Within PET-OMat-S (machine-learned potential), CsCl-type CoFe (-1.2% biaxial strain parallel to (001)) is found to have an average volume per atom of 11.4 Å^3/atom. As measured, unstrained CoFe (Pm-3m) has a volume of 11.66 Å³/atom (diffraction). Within GFN1-xTB (tight binding), iridium (20 GPa) is found to have an average volume per atom of 14.1 Å^3/atom. Experiment gives Ir (Fm-3m) at ambient pressure a volume of 14.15 Å³/atom (diffraction). InAlSb2 in P-4m2 (at 8 GPa) was studied in WC, where its average volume per atom equals 28.0 Å^3/atom. Within PBE, face-centered cubic cobalt metal is found to have an average volume per atom of 10.9 Å^3/atom. In the lab, it shows a volume of 11.17 Å³/atom (diffraction). PdCo2Ni in P21/m (+1% biaxial strain in the (100) plane) was studied in PET-OMat-S (machine-learned potential), where its average volume per atom equals 12.2 Å^3/atom. GaSiTaO6 in P42nm (at 7.5 GPa) was studied in PBE, where its average volume per atom equals 9.8 Å^3/atom. tetragonal Zr3HfO8 in P-4m2 was studied in PBEsol, where its average volume per atom equals 11.0 Å^3/atom. CoPb2TeO6 in Fm-3m (+2% biaxial strain in the (001) plane) was studied in PBE (remark: not the ground state), where its average volume per atom equals 13.4 Å^3/atom. In experiments on unstrained CoPb2TeO6 (Fm-3m), the volume is 12.82 Å³/atom (diffraction). monoclinic MgCdZn2Te4 in Pm was studied in PBE, where its average volume per atom equals 32.2 Å^3/atom. Within PET-OMat-S (machine-learned potential), orthorhombic KInH2O2 in Amm2 (6 GPa) is found to have an average volume per atom of 13.2 Å^3/atom. linnaeite (cobalt(II,III) sulfide) (+0.5% biaxial strain parallel to (001)) was studied in PBE, where its average volume per atom equals 14.5 Å^3/atom. Experiment gives unstrained Co3S4 (Fd-3m) a volume of 14.84 Å³/atom (diffraction). Within PET-MAD-S 1.6 (machine-learned potential), orthorhombic NbTiSiGe in Pmmm (2.5 GPa) is found to have an average volume per atom of 15.5 Å^3/atom. Within PBE, rhombohedral InAg3O2 in R-3m (7.5 GPa) is found to have an average volume per atom of 17.6 Å^3/atom. Within RPBE, tetragonal Ca2TiPbO6 in P4/mmm is found to have an average volume per atom of 14.0 Å^3/atom. orthorhombic strontium orthoplumbate in Pbam (uniaxial strain ε = -0.75% along [100]) was studied in PBEsol, where its average volume per atom equals 15.5 Å^3/atom. In the lab, unstrained Sr2PbO4 (Pbam) shows a volume of 15.47 Å³/atom (diffraction). K2Na3Ag3Se4 in Cm (+2% biaxial strain in the (001) plane) was studied in PBE, where its average volume per atom equals 29.7 Å^3/atom.